Simulation summary

| Formula | Symmetry | Case | observed | Method | Mean atomic volume [Å³/atom] |
|---|---|---|---|---|---|
| rutile GeO2 | P42/mnm | - | volume 9.22 Å³/atom (diffraction) | GGA-PBE | 9.9 |
| AgPbAs | P42/mmc | at 6 GPa | - | AM05 | 24.6 |